First-principles data

compound, symmetry, case, theory, remark, result, lab value
InMgSiN3, Cc, -, PET-OMat-S+D3(BJ) (machine-learned potential), -, average volume per atom 12 Å3/atom, -
GeSb2Te4, -, free-standing 2D crystal, rev-vdW-DF2, doubtful, EA 4.4 eV, -
SbGaSe2S, -, "free-standing 2D crystal, 2L, θ = 180°, Se atop S", r²SCAN+rVV10, doubtful, EA 4.8 eV, -
Pb, Fm-3m, -, PBE, -, average volume per atom 32 Å3/atom, volume = 30.33 Å³/atom (diffraction)
AgAuNi2Pd2Sn2, P3m1, superlattice period 1 + 1, WC, -, DOS within ~0.4 eV of E_F 0.491 states/eV per atom, -
PdPtBiSn, P3m1, superlattice period 1 + 1, r2SCAN, -, E_f -0.4 eV per atom, -
SiC, P-6m2, -, LDA, doubtful, orientationally averaged effective hole mass (harmonic average) 0.685 m0, "SiC (α, hexagonal, P63mc): hole mass = 1 m_e"
IrPtCo2Si4, Pm, superlattice period 1 + 1, MACE-MPA-0 (machine-learned potential), -, B_0 186 GPa, -
Ca3Pb, Pm-3m, -, PBEsol, -, unit-cell edge length a 4.992 Å; mass density 4.369 g/cm³; nearest-neighbor distance averaged over all atoms 3.530 Å; Ca–neighbour distance averaged over the 12 closest atoms 3.530 Å, -
α-BeBr2, -, -, r²SCAN+rVV10, -, average volume per atom 26 Å3/atom, volume = 26.77 Å³/atom (diffraction)
M'-YTaO4, P2/c, -, MACE-MPA-0 (machine-learned potential), -, E_f -3.4 eV per atom, "formation enthalpy = -2067 kJ/mol (M' monoclinic, powder, 298 K, oxide melt solution calorimetry with literature oxide enthalpies)"
HgZnSeTe, R3m, -, RPBE, doubtful: it includes the strain energy of another functional's geometry, E_f -0.3 eV per atom, -
ThAg2, P6/mmm, -, PET-OMat-S (machine-learned potential), -, B_0 81 GPa, -
In2SeS, -, free-standing 2D crystal, HSE06@PBE, doubtful, ionization energy 6.6 eV, -
BaSrHfZrO6, F-43m, superlattice period 1 + 1, CHGNet 0.3.0 (machine-learned potential), -, average volume per atom 15 Å3/atom, -
SrZnNF, P4/nmm, -, PBE, -, mass density 5.268 g/cm³; nearest-neighbor distance averaged over all atoms 2.303 Å; unit-cell edge length a 3.720 Å; c-axis length 8.475 Å; Sr–neighbour distance averaged over the 4 closest atoms 2.427 Å, -